{"formula": "Tl2GeBr4Cl2", "sg": "Imm2", "xc": "hybrid DFT (HSE06)", "calculated Eg (direct) [eV]": 1.67}
{"formula": "PdPS", "sg": "C2/c", "xc": "HSEsol", "calculated Eg (direct) [eV]": 2.24, "mass density [g/cc]": 5.17, "formation energy with respect to competing phases [meV atom⁻¹]": -64, "measured": "PdPS (Pbcn): band gap = 1.45 eV; PdPS (PdPS type, Pbcn): density = 5.23 g/cm³ (298 K, X-ray density)"}
{"formula": "Ir2OSe2", "sg": "Pbcn", "xc": "r2SCAN+rVV10", "calculated Eg (direct) [eV]": 0.57}
{"formula": "Cs2CaH4", "sg": "I4/mmm", "xc": "hybrid DFT (HSE06)", "calculated Eg (direct) [eV]": 4.09}
{"formula": "CoS", "sg": "P63mc", "xc": "DFT (r2SCAN)", "calculated Eg (direct) [eV]": 0.54}
{"formula": "NiCoO3", "sg": "R3", "xc": "hybrid DFT (HSE06)", "calculated Eg (direct) [eV]": 2.31, "mass density [g/cc]": 6.36}
{"formula": "Ba2AlRuO6", "sg": "R-3m", "xc": "DFT (r2SCAN)", "calculated Eg (direct) [eV]": 1.13}
{"formula": "Nb2Br5Cl3", "sg": "Cc", "xc": "hybrid DFT (HSE06)", "calculated Eg (direct) [eV]": 1.45}
{"formula": "LiAg3VO4", "sg": "C2/m", "xc": "hybrid DFT (HSE06)", "calculated Eg (direct) [eV]": 2.24}
{"formula": "RhIr2Te3Cl3", "sg": "C2/m", "xc": "hybrid DFT (HSE06)", "calculated Eg (direct) [eV]": 1.90}
{"formula": "Tl2Hg3Ge2Se8", "sg": "C2", "xc": "hybrid DFT (HSE06)", "calculated Eg (direct) [eV]": 2.43}
{"formula": "Bi4O5Te", "sg": "C2/m", "xc": "hybrid DFT (HSE06)", "calculated Eg (direct) [eV]": 2.26}
{"formula": "Cs2CuAuSe6", "sg": "C2", "xc": "hybrid DFT (HSE06)", "calculated Eg (direct) [eV]": 1.59}
{"formula": "Tl4BaTe3", "sg": "P4/ncc", "xc": "hybrid DFT (HSE06)", "calculated Eg (direct) [eV]": 1.08}
{"formula": "NaVWO6", "sg": "Cm", "xc": "hybrid DFT (HSE06)", "calculated Eg (direct) [eV]": 4.49}
{"formula": "MnMoO4", "sg": "Cmmm", "xc": "r2SCAN+U", "calculated Eg (direct) [eV]": 0.72}